DFT results

Q: What does LDA give for a slab model of the (001) surface of BaCaSn (slab thickness of about 10 Å)?
A: The calculated band gap is 0.26 eV.

Q: What does PBEsol give for the (100) BaFS surface (C2/m) (8.8 Å thick layer)?
A: The calculated band gap is 1.93 eV.
When bulk BaFS (C2/m) is measured, the band gap is 2.7 eV (optical reflectance).

Q: What does PBEsol give for Co3AgCu2 (Pm)?
A: The calculated band gap is 0.00 eV.

Task: estimate the LDA result for the (001) Ge<sub>2</sub>Sn surface (I4<sub>1</sub>/amd) (slab thickness 9.0 Å, H-passivated).
Answer: calculated band gap 0.68 eV

Q: What does r2SCAN give for Al<sub>8</sub>Co<sub>4</sub>NiPtRu<sub>2</sub> (I4/mmm)?
A: The calculated band gap is 0.00 eV.

Task: estimate the GW (G0W0 from r2SCAN) result for a two-dimensional crystal of MgTe (R-3m) (layer count 3).
Answer: calculated band gap 3.85 eV
Experimentally, bulk MgTe (zincblende, F-43m) has a band gap of 3.4 eV (direct, low temperature).

Q: What does HSE06 give for AsClNbO<sub>5</sub>Rb (P4/nmm)?
A: The calculated band gap is 4.92 eV.

Q: What does r2SCAN give for the (110) Co<sub>2</sub>Ni<sub>2</sub>Pt surface (I4/mmm) (3.6 Å thick layer)?
A: The calculated band gap is 0.00 eV.

Q: What does HSE06 give for a slab model of the (10-10) surface of CuMg<sub>5</sub> (t<sub>film</sub> ≈ 9 Å, surface ∥ parent {11-20}_hex, Ag replacing the outermost Mg)?
A: The calculated band gap is 0.00 eV.

Q: What does HSE06 give for the (010) AuCs<sub>2</sub>O<sub>4</sub>Pd surface (Amm2) (5.2 Å thick layer)?
A: The calculated band gap is 0.00 eV.

Q: What does HSE06 give for the (110) LiNbOsSn surface (F-43m) (11.1 Å thick layer)?
A: The calculated band gap is 0.00 eV.

Task: estimate the r2SCAN+D3(BJ) result for S<sub>4</sub>Se<sub>2</sub>TiZr<sub>2</sub> (Cm).
Answer: calculated band gap 0.58 eV

Task: estimate the HSEsol result for the (110) Ga<sub>2</sub>PdRu surface (P4/mmm) (10.8 Å thick layer).
Answer: calculated band gap 0.00 eV

Q: What does HSE12s+SOC give for the (100) surface of NbMoO4 (I-4m2) (7.9 Å film)?
A: The calculated band gap is 0.00 eV.

Q: What does LDA give for the (001) AgNO<sub>3</sub> surface (P2<sub>1</sub>2<sub>1</sub>2) (15.3 Å thick layer)?
A: The calculated band gap is 2.03 eV.

Q: What does r2SCAN+D4 give for Ca<sub>3</sub>Cu<sub>4</sub>Ga<sub>4</sub> (I-43m)?
A: The calculated band gap is 0.00 eV.